Simulation summary

## WC-type niobium(III) nitride, 3 GPa
GGA-PBE results
volume: 10.9 Å³/atom
experiment: NbN (P-6m2) at ambient pressure: volume = 10.44 Å³/atom (diffraction)

## TiAl3-type NbGa3, (001)-plane biaxial strain: -0.75%
LDA results
volume: 14.9 Å³/atom
experiment: unstrained NbGa3 (I4/mmm): volume = 15.69 Å³/atom (diffraction)